{"compound": "rhombohedral BiVCl6", "space_group": "R-3, #148", "system": "uniaxially strained by +2% along [0001], zero transverse strain", "method": "HSEsol", "magnetic moment per atom [μB per atom]": 0.25}
{"compound": "orthorhombic InBr", "space_group": "Cmcm, #63", "system": "-3% isotropic strain within the (010) plane", "method": "PET-OMAD-S+D3(BJ) (machine-learned potential)", "volume per atom [Å3/atom]": 27.7, "experiment": "unstrained InBr (Cmcm): volume = 32.67 Å³/atom (diffraction)"}
{"compound": "rhombohedral Ba2TlVO6", "space_group": "R-3, #148", "method": "DFT-r2SCAN", "remark": "doubtful", "εs": 90.1}
{"compound": "rhombohedral Mn2O3", "space_group": "R-3, #148", "system": "-2% isotropic strain within the (0001) plane", "method": "DFT-PBEsol", "largest atomic spin magnetic moment [Bohr magnetons]": 4.599, "ΔE vs. the undeformed cell [meV atom⁻¹]": 6.716, "mean in-plane stress σ∥ (positive = tensile) [GPa]": -5.647, "experiment": "unstrained Mn2O3 (Pbca): ordered moment = 3.1 μB (for Mn, 2 K, neutron powder diffraction)"}
{"compound": "orthorhombic PbSnTe2", "space_group": "Amm2, #38", "method": "HSE06@PBE", "computed energy band gap [eV]": 0.48}
{"compound": "triclinic TiAgBr6", "space_group": "P-1, #2", "method": "DFT-PBEsol", "volume per atom [Å3/atom]": 29.9}
{"compound": "orthorhombic LaPdGa2", "space_group": "Cmcm, #63", "method": "DFT-PBEsol", "density of states within about 0.2 eV of the Fermi energy [states/eV per atom]": 0.707}
{"compound": "Na2PdO3", "space_group": "C2/m", "method": "GW (G₀W₀@PBEsol)", "computed energy band gap [eV]": 2.32}